formula; space group; case; method; remark; result; measured
CuSc2Se4; #227; -; r²SCAN+rVV10; -; magnetic moment 0.00 μB/atom; -
rock salt TiN; -; -; GGA-PBE; -; formation energy -1.71 eV/atom; formation enthalpy = -338 kJ/mol, or -1.75 eV/atom (rock-salt (B1), 293 K)
Bi2ScGaO6; #8; -; r²SCAN+rVV10; -; formation energy -2.14 eV/atom; -
YTe2; #129; -; r²SCAN; -; formation energy -1.34 eV/atom; -
Li2GdGaSe4; #121; -; r²SCAN+rVV10; -; volume 21.6 Å³/atom; -
HoCrN3; #15; -; GGA-PBE; 4f moments left out; magnetic moment 0.00 μB/atom; -
LaPt2Be; P6222; -; r²SCAN; -; volume 18.6 Å³/atom; -
CaO2; Pnnm; -; r²SCAN; -; formation energy -2.09 eV/atom; CaO2 (tetragonal, I4/mmm): formation enthalpy = -156.4 kcal/mol, or -2.261 eV/atom (298 K)
Ca4U2O9; #158; -; r²SCAN; -; "density 5.84 g/cm³; energy above competing phases 7 meV/atom; cohesive energy 6.46 eV/atom"; -
CaPt; #221; -; r²SCAN; -; "shear modulus 22 GPa; Young's modulus 59 GPa"; -
zinc-blende ZnSe; F-43m; -; r²SCAN+rVV10; -; volume 22.4 Å³/atom; volume = 22.76 Å³/atom (diffraction)
SrCaSiO4; #62; species: CO2 H2O; r²SCAN; -; "energy given off on taking up CO2 1.71 eV per molecule; mass that the first step takes up as CO2 10.0 %; energy given off on taking up H2O 0.77 eV per molecule; mass that the first step takes up as H2O 2.9 %"; -
MgTiNi2Sb2; I-42d; -; GGA-PBE; -; volume 18.1 Å³/atom; -
defect chalcopyrite CdIn2Te4; -; -; rev-vdW-DF2; -; magnetic moment 0.00 μB/atom; -
LiSrC2N; Pm; -; GGA-PBEsol; -; magnetic moment 0.00 μB/atom; -
scheelite LiLuF4; -; -; r²SCAN; -; formation energy -4.01 eV/atom; -
La3SnS3; #5; -; HSE; -; calculated least direct gap 0.61 eV; -
Rb2NaMnCl6; #87; -; r²SCAN+U; -; formation energy -1.86 eV/atom; -
cubic perovskite CsMgF3; -; -; r²SCAN; -; magnetic moment 0.00 μB/atom; -
NaBS2O8; P222; -; HSE; -; calculated band gap 7.96 eV; -
PtAl2; #62; -; r²SCAN; -; formation energy -0.86 eV/atom; PtAl2 (Fm-3m): formation enthalpy = -252 kJ/mol (quoted from the de Boer and Pretorius compilations)
Cd(OH)2·4H2O; #5; -; r²SCAN+rVV10; -; formation energy -1.07 eV/atom; -
BaIrP; P213; -; GGA-PBE; -; magnetic moment 0.00 μB/atom; -
Ba3UAs4; I-43m; -; GGA-PBE; -; volume 32.0 Å³/atom; -
Ba2CrUO6; #225; -; r²SCAN+U; -; "largest atomic moment 2.44 μB; magnetisation 0.00 T; lead of parallel spins over the best other order -8 meV per magnetic atom"; -
La6Ru3I2; #12; -; r²SCAN; -; formation energy -0.69 eV/atom; -
NaMn5O8; #8; -; r²SCAN; -; "density 4.57 g/cm³; energy above competing phases 42 meV/atom; cohesive energy 4.90 eV/atom"; -
GdSbO4; I41/a; -; r²SCAN+rVV10; -; volume 12.9 Å³/atom; -
antifluorite Na2S; Fm-3m; -; r²SCANh; -; volume 23.0 Å³/atom; volume = 23.39 Å³/atom (diffraction)
Tl2Cu2SnS4; #72; -; r²SCAN+rVV10; -; bulk modulus 42 GPa; -
Ta3AlC2; #194; -; r²SCAN; -; volume 13.2 Å³/atom; volume = 13.32 Å³/atom (293 K, diffraction)
CoAsO4; #13; without spin polarization; r²SCAN+U; -; density 6.23 g/cm³; -